DFT results

tetragonal AuCl in P4$_{2}$/ncm | PBE+D3(BJ) | cell volume per atom 25 Å³ per atom
rhombohedral B$_{2}$NP in R3m, biaxially strained by -0.75% in the (0001) plane | PBE | cell volume per atom 9 Å³ per atom
orthorhombic Co$_{7}$Fe$_{3}$ in Amm2 | SevenNet-0 (machine-learned potential) | cell volume per atom 11 Å³ per atom
Ta6O13 in C2/m, +0.8% biaxial strain in the (001) plane | SevenNet-0 (machine-learned potential) | cell volume per atom 14 Å³ per atom
rhombohedral N$_{4}$NbTaTi$_{2}$ in R3m, biaxially strained by +1.6% in the (0001) plane | PET-OMAD-S (machine-learned potential) | cell volume per atom 10 Å³ per atom
Cu3Au-type InPt$_{3}$ | PBEsol | cell volume per atom 16 Å³ per atom; vs lab value: volume = 15.86 Å³/atom (diffraction)
Si2GeO6 in C222, -1.2% biaxial strain in the (100) plane | PBEsol | cell volume per atom 15 Å³ per atom
trigonal HfMo$_{2}$N$_{6}$W$_{3}$ in P-3m1, biaxially strained by +1% in the (0001) plane | MACE-MPA-0 (machine-learned potential) | cell volume per atom 10 Å³ per atom
orthorhombic GeO$_{4}$Ti in Cmmm, biaxially strained by -0.8% in the (001) plane | rigid-ion Morse (force field) | cell volume per atom 10 Å³ per atom
Si in Ia-3, +2% biaxial strain in the (001) plane | SCC-DFTB (tight binding) | cell volume per atom 19 Å³ per atom; vs lab value: unstrained Si (Ia-3): volume = 18.26 Å³/atom (diffraction)
hexagonal Al$_{5}$Nb in P6$_{3}$22, uniaxial [0001] strain of -1.6% | PBE | cell volume per atom 16 Å³ per atom
Sr2ZrTiO6 in Pmm2, at 6 GPa | rigid-ion Morse (force field) (remark: doubtful) | cell volume per atom 13 Å³ per atom